First-principles data

r2SCAN predicts that VNbC in No. 156 (remark: without LO-TO splitting) has a top zone-centre optical mode of 633 cm-1.
PET-OMAD-S (machine-learned potential) gives BeZnTe₂ in No. 115 a cell volume per atom of 25 Å^3/atom.
PBEsol predicts that BeZnSTe in No. 160 has an elastic stiffness coefficient c33 of 141.1 GPa, an elastic stiffness coefficient c44 of 29.88 GPa, a Poisson's ratio (Voigt–Reuss–Hill average) of 0.286, a speed of sound (longitudinal, polycrystalline) of 4.761 km s⁻¹, a polycrystalline shear wave velocity of 2.608 km s⁻¹ and a Debye temperature derived from elastic moduli of 314.4 K.
PBE gives Mg₂TiSnO₆ in No. 146 a compression modulus of 147 GPa.
LDA predicts that LaIn₃ in No. 221 (+4.5% uniaxial deformation along [110]) has a N(E) within ~0.2 eV of EF of 0.488 states/eV per atom.
GW (G0W0@PBE) predicts that AlBNP in P3m1 (at 4 GPa) has a computed VBM–CBM gap of 2.0 eV.
PBEsol predicts that GaAlP₂ in No. 115 has a mh* (harmonic average over directions) of 0.270 m₀.
MACE-MPA-0 (machine-learned potential) predicts that magnesium germanide in No. 140 has a cell volume per atom of 21 Å^3/atom.
HSE06@PBE gives chalcopyrite lithium gallium telluride (at p = 0.5 GPa) a computed smallest direct gap of 2.587 eV. Experimentally, LiGaTe2 (chalcopyrite, I-42d) at ambient pressure has a band gap of 2.31 eV.
PET-OMAD-S (machine-learned potential) gives copper(I) bromide in No. 186 (remark: without LO-TO splitting) a top zone-centre optical mode of 181 cm-1. In the lab, CuBr (F-43m) shows a highest zone-centre phonon of 138 cm⁻¹ (single crystal, 80 K, Raman).
GFN1-xTB (tight binding) predicts that carbon in No. 166 ((0001) in-plane biaxial strain of -1.5%) has an elastic strain energy of 18.88 meV/atom and a mean in-plane stress (negative in compression) of -24.26 GPa.
r2SCAN predicts that MgCN2 in R-3m (+2.4% biaxial strain in the (0001) plane) has a cell volume per atom of 11 Å^3/atom.